DFT-HSE06 predicts that Y3P2Bi [P-3m1] (lattice fixed to that of Y3As2Bi) has a calculated band gap of 0.00 eV. DFT-PBEsol gives PdW4 [Fmmm] a volume of 15.4 Å³/atom. DFT-r2SCAN gives VSi [P213] a volume of 13.1 Å³/atom. DFT (LDA) gives Cs3SF [Pm-3m] a formation energy of -1.99 eV/atom. GLLB-SC predicts that PBr2 [P-1] has a mean electron effective mass of 1.18 m_e. DFT-HSE06 predicts that Ru3WNb2Ti2 [P4mm] (P4mm ordered phase, 33% dissimilar pairs) has a density of states within about 0.4 eV of the Fermi level of 0.351 states/eV per atom. PET-OMAD-S (machine-learned potential) gives Cu4Cd3GeBi4 [P-43m] a lowest optical phonon at the zone centre (negative if imaginary) of 44.87 cm⁻¹. DFT-r2SCAN gives Zn2SnCdO4 [P2/m] a mean distance from the Cd site to its 6 nearest neighbours of 2.399 Å. PET-OMat-S (machine-learned potential) predicts that Al4CuRu3 [Pmmm] has a bulk modulus of 174 GPa. vdW-DF3-opt1 gives SbAlF6 [R-3] a volume of 13.1 Å³/atom. AM05 predicts that CuNaSe [Cmme] (+2% isotropic strain within the (001) plane) has a volume of 25.0 Å³/atom. When unstrained CuNaSe (P4/nmm) is measured, the volume is 19.11 Å³/atom (diffraction). DFT-PBEsol gives Mg2Cd2SSe2Te [Amm2] a formation energy of -0.82 eV/atom.